How well do first-principles methods describe C14H8O2N2Br2 (P-1)?

### Volume
| source | value | notes |
|---|---|---|
| experiment | 11.17 Å³/atom | 153 K, diffraction |
| r2SCAN+rVV10 | 10.75 Å³/atom | calculated |